First-principles data

ordered Si0.5Ge0.5 (Cm) was studied in RPBE, where its volume equals 23 Å^3/atom.
A sheet of NbWMo2S5Se3 was studied in rSCAN (remark: doubtful), where its vacuum work function equals 5.8 eV.
A sheet of ZrWSe4 was studied in PBE, where its vacuum work function equals 5.0 eV.
Within LAK, CrHf4NbN6 (P-3m1) is found to have a magnetic moment per atom of 0.2 Bohr magnetons per atom.
Within HSE06@PBE, ordered GaTe0.5Se0.5 (R3m) is found to have a calculated energy band gap of 0.7 eV. In experiments on GaTe0.5Se0.5 (alloy, monoclinic, C2/m), the band gap is 1.8 eV (nanostructure, photoluminescence).
Within PBE+D3(BJ), InSbSTe2 (R3m) is found to have a formation enthalpy of -0.2 eV per atom.
Within PBE, KNaGa2Te4 (I422) is found to have a calculated energy band gap of 0.4 eV.
AgPd2Sn (F-43m) was studied in SCAN, where its formation enthalpy equals -0.3 eV per atom.